DFT results

In experiments on ZrSiO4 (zircon, tetragonal, I41/amd), the highest zone-centre phonon is 1008 cm⁻¹ (Raman spectroscopy). ZrSiO4 (I-4m2) was studied in PBE (remark: without LO-TO splitting), where its highest-frequency Γ mode without LO–TO splitting equals 759 cm⁻¹.
ordered Sc0.5Al0.5N (R-3m) ((11-20) biaxial strain, ε_∥ = +2%, ε_⊥ = 0) was studied in vdW-DF-cx (remark: without LO-TO splitting), where its highest-frequency Γ mode without LO–TO splitting equals 648 cm⁻¹.
MgScGaSnN4 (Pm) (+3.6% biaxial strain in the (100) plane) was studied in PBEsol (remark: without LO-TO splitting), where its highest-frequency Γ mode without LO–TO splitting equals 666 cm⁻¹.
Sc2AlN3 (P-3m1) (-1.6% strain applied along the [0001] axis) was studied in PBEsol (remark: without LO-TO splitting), where its highest-frequency Γ mode without LO–TO splitting equals 704 cm⁻¹.
CaGaSiH (P3m1) (fixed CaGaGeH cell) was studied in PBE (remark: without LO-TO splitting), where its highest-frequency Γ mode without LO–TO splitting equals 1126 cm⁻¹.
In experiments on unstrained TaS2 (2H, P63/mmc), the highest zone-centre phonon is 404 cm⁻¹ (single crystal, 300 K, Raman spectroscopy). TaS2 (P-3m1) (on the lattice of HfS2) was studied in r2SCAN+rVV10 (remark: without LO-TO splitting), where its highest-frequency Γ mode without LO–TO splitting equals 338 cm⁻¹.
hcp Re (P63/mmc) was studied in PBEsol (remark: without LO-TO splitting), where its highest-frequency Γ mode without LO–TO splitting equals 116 cm⁻¹.
ZrSi3O8 (P2/m) was studied in LDA (remark: without LO-TO splitting), where its highest-frequency Γ mode without LO–TO splitting equals 931 cm⁻¹.
Experimentally, unstrained BeO (bromellite, P63mc) has a highest zone-centre phonon of 1097 cm⁻¹ (Raman). Within PBEsol, wurtzite BeO (P6_3mc) (+3% axial strain along [11-20] at fixed cross-section) (remark: without LO-TO splitting) is found to have a highest-frequency Γ mode without LO–TO splitting of 850 cm⁻¹.
Within PBE, NaBiS2 (R-3m) (remark: without LO-TO splitting) is found to have a highest-frequency Γ mode without LO–TO splitting of 247 cm⁻¹.
Fe4Pt5Ni7 (P-4m2) was studied in EAM (force field) (remark: without LO-TO splitting), where its highest-frequency Γ mode without LO–TO splitting equals 274 cm⁻¹.
Within MACE-MPA-0 (machine-learned potential), WSiC2 (P6_3mc) (remark: without LO-TO splitting) is found to have a highest-frequency Γ mode without LO–TO splitting of 698 cm⁻¹.